Computed values

## AgSeTl [Pnma, no. 62]
DFT (PBE) results
volume per atom: 25.4 Å³ per atom
measured: volume 25.11 Å³/atom (diffraction)

## cubic Laves phase LaMg<sub>2</sub>, Ag<sub>Mg</sub> defect, 1 in 16
DFT (PBEsol) results
near-Fermi-level density of states (DOS, window half-width ≈ 0.4 eV): 0.975 states/eV per atom

## O<sub>4</sub>SiSn [C222<sub>1</sub>, no. 20], neutral V<sub>Si</sub> defect, 24-atom cell, from the pure elements
DFT (PBE) results
formation energy E<sub>f</sub>: 14.22 eV

## AlTa [P4/mmm, no. 123], (110) surface plane, 11.9 Å film
DFT (PBE) results
near-Fermi-level density of states (DOS, window half-width ≈ 0.2 eV): 0.551 states/eV per atom

## InMg<sub>5</sub> [P-62m, no. 189]
DFT (PBE) results
remark: doubtful
near-Fermi-level density of states (DOS, window half-width ≈ 0.4 eV): 0.370 states/eV per atom

## TiS [P63/mmc], W substituting for Ti, 1 in 18
r2SCAN meta-GGA results
near-Fermi-level density of states (DOS, window half-width ≈ 0.4 eV): 0.606 states/eV per atom

## MnCoF4 [Cmm2]
PBE+rVV10L results
theoretical largest E<sub>g</sub> near the Fermi energy: 0.775 eV
theoretical HOMO-LUMO gap: 0.452 eV

## AlInO<sub>3</sub> [Cc, no. 9], (010) surface plane, 12.3 Å film
DFT (PBE) results
mean nearest-neighbour (NN) spacing: 1.818 Å
slab thickness between the outermost nuclei: 11.31 Å
minimum interatomic distance: 1.704 Å

## AlC<sub>2</sub>InTi<sub>4</sub> [P-6m2, no. 187], S<sub>C</sub> defect, 1 in 8
DFT (PBE) results
remark: doubtful: it includes the strain energy of another functional's geometry
substitutional energy: 0.05 eV

## TaS2 [R-3m], sheet, 2 layers
vdW-DF-cx results
work function: 5.16 eV
measured: TaS2 (P63/mmc): work function 5.6 eV

## AlN<sub>5</sub>Sc<sub>2</sub>Y<sub>2</sub> [R-3m, no. 166], neutral Sc<sub>Y</sub> defect, 30-atom cell, from the pure elements
PET-OMat-S+D3(BJ) (machine-learned potential) results
formation energy E<sub>f</sub>: -0.60 eV

## AlGa<sub>5</sub>N<sub>6</sub> [R3, no. 146], As<sub>N</sub> defect (site 2 of 4), 1 in 24
SevenNet-l3i5 (machine-learned potential) results
substitutional energy: 3.76 eV